Benchmark for BaCoS2 (P4/nmm)

Volume
- calculated, PBEsol: 20.2 Å³/atom
- calculated, PET-OMat-S (machine-learned potential): 21.82 Å³/atom
- measured: 23.32 Å³/atom (diffraction)

Lattice constant c
- calculated, PBEsol: 8.741 Å
- measured: 8.942 Å (diffraction)

Lattice constant a
- calculated, PBEsol: 4.299 Å
- measured: 4.568 Å (diffraction)